Calculated properties

formula & symmetry & case & method & mean atomic volume [Å3/atom] & experimental value \\
\hline
Li5PO & C2/m & - & r2SCAN+rVV10 & 11.6 & - \\
tetragonal K2O5V2 & P4/mmm & - & r2SCAN+U & 13.0 & - \\
hexagonal Au2GdSb2Sr & P63/mmc & - & r2SCAN+rVV10 & 26.2 & - \\
orthorhombic As2K2Sn & Ibam & - & r2SCAN meta-GGA & 33.9 & - \\
Th3Fe4Si4 & I4/mmm & no spin & r2SCAN meta-GGA & 17.4 & - \\
hexagonal CoRb3S3 & P63/m & - & r2SCAN meta-GGA & 36.0 & - \\
orthorhombic Co2O12Si5 & P222 & - & r2SCAN+U & 14.0 & - \\
orthorhombic Pd3Zn4 & Immm & - & r2SCAN meta-GGA & 13.9 & - \\
tetragonal As2K3Sb6Zn8 & I4/mmm & - & r2SCAN+rVV10 & 24.9 & - \\
tetragonal AuMnPd & P4/nmm & - & r2SCAN meta-GGA & 15.9 & - \\
tetragonal Hf5Nb2Te4 & I4mm & - & r2SCAN+rVV10 & 23.9 & - \\
tetragonal Al4MnRe & P4/mmm & - & r2SCAN meta-GGA & 14.4 & - \\
monoclinic Be2Cs2O8P2 & C2/m & - & r2SCAN+rVV10 & 14.1 & Be2Cs2O8P2 (Pnma): volume 14.15 Å³/atom (diffraction) \\
Fe3Sn & Pm-3m & - & r2SCAN meta-GGA & 14.0 & Fe3Sn (P63/mmc): volume 13.98 Å³/atom (diffraction) \\
monoclinic Cr4H3O8 & Cm & - & r2SCAN+U & 8.2 & - \\
tetragonal Ag3F6Ni & P4/mmm & - & r2SCAN+U & 14.2 & - \\
orthorhombic B4CaIr4Zn & F222 & - & r2SCAN meta-GGA & 14.1 & - \\
orthorhombic BeS2Zn & Pna21 & - & DFT (PBE) & 17.1 & - \\
orthorhombic BeO3Si & Ama2 & - & r2SCAN meta-GGA & 12.2 & - \\
AgAlCl4 & P21/c & - & r2SCAN+rVV10 & 25.0 & - \\
tetragonal CaCl2FRb & P4/mmm & - & r2SCAN meta-GGA & 26.2 & - \\
tetragonal Au2In4Mg3 & I4/mmm & - & DFT (PBE) & 22.5 & - \\
orthorhombic B6Cr2Eu & Immm & - & r2SCAN meta-GGA & 9.3 & - \\
tetragonal O2Pt & I41/amd & treated as non-magnetic & r2SCAN+rVV10 & 12.4 & - \\
Si5N2Te2Cl10 & P1 & - & PBE+D3 & 29.2 & - \\
tetragonal Cl6Rb2Sb & P4/mmm & - & r2SCAN+D3 & 28.5 & Cl6Rb2Sb (Fm-3m): volume 28.96 Å³/atom (293 K, diffraction) \\
NiRhF7 & P-1 & - & r2SCAN+U & 14.5 & - \\
orthorhombic CoFLi2O4P & Pnma & - & r2SCAN+U+rVV10 & 9.9 & volume 10.08 Å³/atom (293 K, diffraction) \\
Cs2SbICl5 & Cmmm & - & HSEsol & 33.7 & - \\
monoclinic CCs2P2 & C2/m & - & r2SCAN meta-GGA & 37.9 & - \\
orthorhombic Pd3Sn2 & Pnma & - & DFT (PBE) & 18.8 & - \\
PrSeI & Pnma & - & DFT (PBE) & 31.3 & - \\